{"compound": "Ca₄PdAu intermetallic", "space_group": "C2/c", "method": "DFT (r2SCAN)", "root-mean-square Fermi velocity [10⁵ m/s]": 4.32, "plasma frequency along a [eV]": 2.78, "plasma frequency along b [eV]": 2.49, "plasma frequency along c [eV]": 2.99}
{"compound": "Mn3GeC", "space_group": "Pm-3m", "method": "DFT (r2SCAN)", "shear modulus [GPa]": 62, "Young's modulus [GPa]": 154}
{"compound": "La5Ni6", "space_group": "Cmmm", "method": "DFT (r2SCAN)", "net magnetic moment [μB/atom]": 0.00}
{"compound": "sodium silver telluride NaAg₂Te₂", "space_group": "P3̄m1", "method": "optB86b-vdW", "volume [Å³/atom]": 26.9}
{"compound": "C15 Co₂Gd", "method": "DFT (r2SCAN)", "net magnetic moment [μB/atom]": 1.70, "lab value": "saturation moment per atom 1.6 μB (MgCu2 type)"}
{"compound": "zinc tin fluoride ZnSnF₄", "space_group": "P1̄", "method": "hybrid DFT (HSE06)", "volume [Å³/atom]": 14.3}
{"compound": "yttrium gold telluride Y₅AuTe₄", "space_group": "I4/m", "method": "r2SCAN+rVV10", "shear modulus [GPa]": 35, "Young's modulus [GPa]": 89}
{"compound": "RuSeTe(100) surface", "space_group": "P2₁3", "method": "r2SCAN+rVV10", "ionization energy [eV]": 5.13}
{"compound": "Sn", "space_group": "Fm3̄m", "method": "r2SCAN+rVV10, with independent particles", "film's extinction coefficient k at 193 nm": 2.03, "film's refractive index n at 193 nm": 0.17, "thickness for an optical density of 3 at 193 nm [nm]": 60}
{"compound": "B20 GeMn", "method": "DFT (r2SCAN)", "largest atomic moment [μB]": 3.19, "magnetisation [T]": 0.00, "size of the spin polarisation at Fermi level [%]": 0.00, "lead of parallel spins over the best other order [meV per magnetic atom]": -19, "lab value": "ordered moment 1.83 μB (B20 cubic, for Mn, 10 K, neutron powder diffraction), saturation moment per atom 1 μB (cubic B20 (FeSi type), ceramic, high-field magnetisation)"}
{"compound": "Zn3Al4Cr2O12", "space_group": "C2/m", "method": "r2SCAN+U", "largest atomic moment [μB]": 2.45, "magnetisation [T]": 0.00, "lead of parallel spins over the best other order [meV per magnetic atom]": -8}
{"compound": "CuGePS", "space_group": "Pca2₁", "method": "r2SCANh", "remark": "without LO-TO splitting", "highest zone-center phonon frequency [cm-1]": 410}
{"compound": "perovskite CaMoO₃", "method": "r2SCAN+U+rVV10", "shear modulus [GPa]": 86, "Young's modulus [GPa]": 224}
{"compound": "barium bismuth oxide BaBi₂O₆", "space_group": "P3̄1m", "method": "r2SCAN+rVV10", "lattice thermal conductivity in its best direction at 300 K by the Boltzmann equation in r2SCAN [W/(m K)]": 4.89}
{"compound": "strontium neodymium aluminum oxide SrNdAlO₄", "space_group": "I4mm", "method": "DFT (r2SCAN)", "formation energy [eV/atom]": -3.42}
{"compound": "1T-MoS₂", "space_group": "P3̄m1", "method": "vdW-DF3-opt2", "net magnetic moment [μB/atom]": 0.00}
{"compound": "YZr₂Sn intermetallic", "space_group": "Fm3̄m", "method": "DFT (r2SCAN)", "volume [Å³/atom]": 23.5}
{"compound": "CF₄ phase II(203̄) surface", "method": "r2SCAN+rVV10", "surface energy [J/m2]": 0.10}
{"compound": "lanthanum tin telluride La₂SnTe", "space_group": "R3̄m", "system": "(101̄7) surface plane", "method": "DFT (r2SCAN)", "work function [eV]": 3.76}
{"compound": "AlNiO₆Te", "space_group": "Pc", "method": "r2SCANh", "remark": "the magnetic order is undecided", "net magnetic moment [μB/atom]": 0.00}
{"compound": "cubic perovskite GaLaO₃", "method": "hybrid DFT (HSE06)", "formation energy [eV/atom]": -2.75}
{"compound": "yttrium nickel germanide YNi₄Ge₂", "space_group": "Pnma", "system": "(201) surface plane, ISPIN = 1", "method": "DFT (r2SCAN)", "work function [eV]": 3.19}
{"compound": "Y3ZrO", "space_group": "Pm-3m", "system": "(110) surface", "method": "DFT (r2SCAN)", "remark": "perhaps lowered by a distortion", "surface energy [J/m2]": 1.24}
{"compound": "hexagonal perovskite Ba₅Nb₄O₁₅", "method": "DFT (r2SCAN)", "density [g/cm³]": 6.24, "energy above competing phases [meV/atom]": -42, "cohesive energy [eV/atom]": 6.48}
{"compound": "Cu2GaAlSe2S2", "space_group": "C2", "method": "r2SCAN with the gap of HSE06, with independent particles", "film's extinction coefficient k at 193 nm": 1.38, "film's refractive index n at 193 nm": 2.74}
{"compound": "As₂Mn₃O₈", "space_group": "P2₁/c", "method": "r2SCAN+U", "remark": "the magnetic order is undecided", "net magnetic moment [μB/atom]": 0.38}
{"compound": "B₂Co₉Si₄", "space_group": "I4̄2m", "method": "DFT (r2SCAN)", "bulk modulus [GPa]": 238}
{"compound": "InAlN2", "space_group": "P3m1", "method": "DFT (r2SCAN)", "lattice thermal conductivity along a at 300 K by the Boltzmann equation in r2SCAN [W/(m K)]": 98.93, "lattice thermal conductivity along b at 300 K by the Boltzmann equation in r2SCAN [W/(m K)]": 98.93, "lattice thermal conductivity along c at 300 K by the Boltzmann equation in r2SCAN [W/(m K)]": 67.95, "free path beyond which half of the heat is carried at 300 K by the Boltzmann equation in r2SCAN [nm]": 234.1, "mean lattice thermal conductivity with one isotope of each element at 300 K by the Boltzmann equation in r2SCAN [W/(m K)]": 89.46, "share of the heat-carrying phonons' scattering that is by four-phonon collisions at 300 K by the Boltzmann equation in r2SCAN [%]": 5.0}
{"compound": "Ta3WTe2S6", "space_group": "Imm2", "method": "DFT (r2SCAN)", "resistivity times mean free path [10⁻¹⁶ Ω m²]": 29.3, "resistivity times mean free path, along the best axis [10⁻¹⁶ Ω m²]": 17.2, "resistivity times mean free path, along the worst axis [10⁻¹⁶ Ω m²]": 499.5, "spin polarisation of the current, negative for the minority spin [%]": 0.00}
{"compound": "samarium rhodium carbide SmRh₃C", "space_group": "Pm3̄m", "method": "phonons alone in r2SCAN, at 300 K", "mean free path of electrons at 300 K in r2SCAN [nm]": 38.4}
{"compound": "InAsS3", "space_group": "Cmc21", "method": "HSE06+D3", "calculated band gap [eV]": 1.39}
{"compound": "rock-salt PbTe", "space_group": "Fm3̄m", "method": "G0W0 with spin-orbit coupling", "calculated band gap [eV]": 0.30, "lab value": "band gap 0.19 eV (rock salt, 4 K, earlier experiment)"}